DFT results

r²SCAN run on LiGeBO4 in I-4 finished: pressure coefficient of the band gap dE_g/dP = 42.1 meV/GPa, calculated band gap volume deformation potential = -4.11 eV, calculated direct band gap deformation potential ∂E_g,dir/∂ln V = -2.99 eV, hydrostatic bulk modulus = 97.7 GPa
r²SCAN run on orthorhombic SrZnHf2N4 in #63 finished: pressure coefficient of the band gap dE_g/dP = -15.6 meV/GPa, calculated band gap volume deformation potential = 2.69 eV, calculated direct band gap deformation potential ∂E_g,dir/∂ln V = 2.54 eV, hydrostatic bulk modulus = 173 GPa
r2SCAN+rVV10 run on MgGeO3 in P21/m finished: pressure coefficient of the band gap dE_g/dP = 1.8 meV/GPa, calculated band gap volume deformation potential = -0.10 eV, calculated direct band gap deformation potential ∂E_g,dir/∂ln V = 0.69 eV, hydrostatic bulk modulus = 54.0 GPa; vs experimental value: MgGeO3 (R-3): bulk modulus 180 GPa (single crystal, high-pressure single-crystal X-ray diffraction)
r²SCAN run on orthorhombic Ag2SbBS4 in #31 finished: pressure coefficient of the band gap dE_g/dP = -34.5 meV/GPa, calculated band gap volume deformation potential = 2.00 eV, calculated direct band gap deformation potential ∂E_g,dir/∂ln V = 0.75 eV, hydrostatic bulk modulus = 58.1 GPa
r2SCAN+rVV10 run on BaAuTeF in P4/nmm finished: pressure coefficient of the band gap dE_g/dP = -37.8 meV/GPa, calculated band gap volume deformation potential = 1.97 eV, calculated direct band gap deformation potential ∂E_g,dir/∂ln V = 1.97 eV, hydrostatic bulk modulus = 52.0 GPa
r2SCAN+U run on Mg2Mo3O8 in P63mc finished: pressure coefficient of the band gap dE_g/dP = 2.5 meV/GPa, calculated band gap volume deformation potential = -0.43 eV, calculated direct band gap deformation potential ∂E_g,dir/∂ln V = -0.44 eV, hydrostatic bulk modulus = 175 GPa
r2SCAN+U run on orthorhombic BiFe(SeO3)3 in #19 finished: pressure coefficient of the band gap dE_g/dP = 22.5 meV/GPa, calculated band gap volume deformation potential = -0.99 eV, calculated direct band gap deformation potential ∂E_g,dir/∂ln V = -0.65 eV, d ln μ/d ln V of the magnetic moment μ = -0.01, hydrostatic bulk modulus = 44.2 GPa
r2SCAN+rVV10 run on hexagonal CsTmS2 in #194 (remark: 4f levels left out) finished: pressure coefficient of the band gap dE_g/dP = -38.8 meV/GPa, calculated band gap volume deformation potential = 1.94 eV, hydrostatic bulk modulus = 50.0 GPa
r²SCAN run on TlBa2SbO6 in Fm-3m finished: pressure coefficient of the band gap dE_g/dP = 84.6 meV/GPa, calculated band gap volume deformation potential = -11.3 eV, calculated direct band gap deformation potential ∂E_g,dir/∂ln V = -11.3 eV, hydrostatic bulk modulus = 133 GPa
r2SCAN+rVV10 run on monoclinic Mg3Se2S in #9 finished: pressure coefficient of the band gap dE_g/dP = 90.0 meV/GPa, calculated band gap volume deformation potential = -4.87 eV, calculated direct band gap deformation potential ∂E_g,dir/∂ln V = -4.87 eV, hydrostatic bulk modulus = 54.1 GPa
r2SCAN+U run on orthorhombic NiTi2O5 in #63 finished: pressure coefficient of the band gap dE_g/dP = -0.3 meV/GPa, calculated band gap volume deformation potential = 0.06 eV, calculated direct band gap deformation potential ∂E_g,dir/∂ln V = 0.06 eV, d ln μ/d ln V of the magnetic moment μ = -0.01, hydrostatic bulk modulus = 183 GPa
r2SCAN+U run on langbeinite-type Rb2Mn2(SO4)3 finished: pressure coefficient of the band gap dE_g/dP = -3.6 meV/GPa, calculated band gap volume deformation potential = 0.18 eV, calculated direct band gap deformation potential ∂E_g,dir/∂ln V = 0.12 eV, d ln μ/d ln V of the magnetic moment μ = 0.02, hydrostatic bulk modulus = 50.3 GPa